## VAl (#11)
HSEsol results
density of states within about 0.2 eV of the Fermi energy: 0.379 states/eV per atom
Fermi velocity averaged over the Fermi surface: 4.205 10⁵ m/s

## GaS (R-3m), -1% uniaxial strain along [0001]
GW (G0W0 from HSE06) results
computed band-gap energy: 2.7 eV
observed: GaS (3-layer polytype, R-3m): band gap 2.55 eV (film, room-temperature photoluminescence)